When an Al substitutional in 2H-Ag (1 out of 36) is calculated with DFT-r2SCAN (remark: doubtful), the density of electronic states g(E) within roughly 0.4 eV on either side of the Fermi level is 0.233 states/eV per atom.
When the (110) surface plane of thortveitite-type Sc2Ge2O7 (10.3 Å thick) is calculated with HSEsol, the E_vac − E_CBM is 2.65 eV.
We ran DFT-PBEsol on CsRbTlBi [No. 44] and found that its shear modulus (VRH average) is 6.46 GPa, its isotropic Young's modulus in the Voigt–Reuss–Hill (VRH) scheme is 16.48 GPa, its Voigt-Reuss-Hill Poisson ratio ν_VRH is 0.276, its polycrystalline longitudinal sound velocity is 1.850 km s⁻¹, its transverse elastic wave velocity in the polycrystal is 1.029 km s⁻¹ and its ΘD (elastic) is 97.37 K.
When the (100) surface plane of TiTa2NbC4 [No. 119] (6.6 Å thick) is calculated with DFT-HSE06 (remark: doubtful: it includes the strain energy of another functional's geometry), the surface formation energy is 1.66 J/m2.
We ran r2SCAN+D4 on a neutral missing Ga atom (next to 3 Al and 9 Ga) in AgGa3Al [No. 186] (pure-element reservoirs, 40-atom supercell) (remark: doubtful) and found that its defect formation energy is 0.21 eV.
When a Ra-for-Cs substitution in CsNO2 [No. 152] (1 out of 9) is calculated with r2SCAN+rVV10 (remark: doubtful: it includes the strain energy of another functional's geometry), the substitution energy is -0.94 eV.
When a neutral C interstitial in ilmenite CdSnO3 [R-3] (40-atom cell, from the pure elements) is calculated with DFT-PBEsol, the defect formation energy is 5.06 eV.
We ran TM on InHBr [No. 12] and found that its theoretical band gap is 1.87 eV.
We ran DFT-r2SCAN on the (101) surface plane of TiNb2 [No. 139] (12.4 Å thick) and found that its density of electronic states g(E) within roughly 0.2 eV on either side of the Fermi level is 1.153 states/eV per atom.
When V2NiSi2 [No. 12] is calculated with PET-OMat-S (machine-learned potential), the minimum optical phonon frequency ω_min at the Γ point (imaginary modes negative) is 126.3 1/cm.
When a neutral missing Sn atom in MgTl2SnTe4 [No. 121] (pure-element reservoirs, 32-atom supercell) is calculated with WC (remark: doubtful: it includes the strain energy of another functional's geometry), the defect formation energy is 2.25 eV.
When neutral Sn on the Pt site in PtSnS [No. 29] (pure-element reservoirs, 24-atom supercell) is calculated with DFT (LDA) (remark: doubtful: it includes the strain energy of another functional's geometry), the defect formation energy is 2.10 eV.
When Mg3Ni2Ga [No. 227] is calculated with DFT-r2SCAN, the unit cell dimension a is 11.41 Å. Experimentally, it has a = 11.489 Å (293 K, diffraction).
When a Zn-for-Si substitution in chalcopyrite MgSiP2 (1 out of 16) is calculated with DFT (LDA), the theoretical largest gap near EF is 1.082 eV and the theoretical energy of the lowest unoccupied state relative to the highest occupied state is 0.000 eV. In experiments on undoped MgSiP2 (chalcopyrite, I-42d), the band gap is 2.34 eV (UV-vis-NIR transmittance).
We ran DFT-HSE06 on Pb3SnSe3Te [No. 38] and found that its theoretical largest gap near EF is 0.239 eV and its theoretical energy of the lowest unoccupied state relative to the highest occupied state is 0.239 eV.
We ran rVV10 on a freestanding sheet of HfSn3S5Se3 [No. 6] (1-layer slab) and found that its ΔHf is -0.58 eV per atom.
We ran HISS on the (110) surface plane of CaNiIn4 [No. 63] (8.5 Å thick) (remark: doubtful: it includes the strain energy of another functional's geometry) and found that its surface formation energy is 0.94 J/m2.
We ran DFT-HSE06 on the (10-10) surface plane of CaMg6Y2 [No. 191] (15.6 Å thick) and found that its theoretical band gap is 0.00 eV.
We ran DFT-PBEsol on a neutral Ti vacancy in Ti2Ni9Zn [P4/mmm] (48-atom cell) (remark: doubtful) and found that its density of electronic states g(E) within roughly 0.4 eV on either side of the Fermi level is 0.979 states/eV per atom, its total magnetization of the cell is 6.866 Bohr magnetons and its largest local magnetic moment (spin contribution) is 0.380 Bohr magnetons.
We ran r2SCAN+D3(BJ)-ATM on neutral F in an interstitial position in In3AlAs2Sb2 [No. 38] (pure-element reservoirs, 32-atom supercell) and found that its defect formation energy is -3.36 eV.
When the (100) surface of Na2TlPS4 [I-42m] (14.1 Å film) is calculated with DFT-r2SCAN, the theoretical band gap is 2.82 eV.
When a neutral Ag vacancy (site 3 of 3) in Pd2Ag5 [C2/m] (28-atom cell, Ag-rich) is calculated with r2SCAN+SOC (remark: doubtful: it includes the strain energy of another functional's geometry), the defect formation energy is 1.12 eV.
We ran DFT-HSE06 on a neutral missing Se atom (site 1 of 3) in Pb2Cd2SSe3 [No. 1] (pure-element reservoirs, 32-atom supercell) and found that its defect formation energy is 2.63 eV.
When the (110) surface plane of NiAg8 [No. 139] (18.0 Å thick) is calculated with BEEF-vdW, the density of electronic states g(E) within roughly 0.2 eV on either side of the Fermi level is 0.336 states/eV per atom.